{"formula": "V2PtSi2", "sg": "Immm", "xc": "PBEsol+DMFT", "largest screened d-shell local moment in the paramagnetic phase [Bohr magnetons]": 0.398, "largest instantaneous d-shell magnetic moment [Bohr magnetons]": 1.979, "mass enhancement m*/m": 1.398}
{"formula": "TaCo2Ga", "sg": "Fm-3m", "case": "-3.6% biaxial strain in the (001) plane", "xc": "DFT-r2SCAN", "cell volume per atom [A^3/atom]": 12.6, "observed": "unstrained TaCo2Ga (Fm-3m): volume 12.99 Å³/atom (diffraction)"}
{"formula": "MgCd2HgS4", "sg": "I-42m", "case": "+0.5% biaxial strain in the (001) plane", "xc": "PET-OMat-S (machine-learned potential)", "energy difference ΔE with respect to the unstrained lattice [meV atom⁻¹]": 0.193, "direction-averaged in-plane stress σ_ip (positive for tension) [GPa]": 0.241}
{"formula": "Ni2Cu2Sn", "sg": "I4mm", "xc": "vdW-DF-cx", "cell volume per atom [A^3/atom]": 13.1}
{"formula": "VCrIr3Mn3", "sg": "P-6m2", "xc": "MACE-MPA-0 (machine-learned potential)", "remark": "without LO-TO splitting", "ω_max(Γ) [cm⁻¹]": 200}
{"formula": "MgScNO", "sg": "P4/mmm", "case": "under 10 GPa", "xc": "HSEsol", "cell volume per atom [A^3/atom]": 9.9}
{"formula": "β-zirconium monosilicide", "xc": "SOGGA", "formation enthalpy [eV per atom]": -1.09, "observed": "ZrSi (phase not stated): formation enthalpy -35 kcal/mol (298 K)"}
{"formula": "Ta2ZrN3", "sg": "Ima2", "xc": "PET-OMat-S (machine-learned potential)", "softest optical mode frequency at q = 0 (negative if unstable) [cm⁻¹]": 148.7}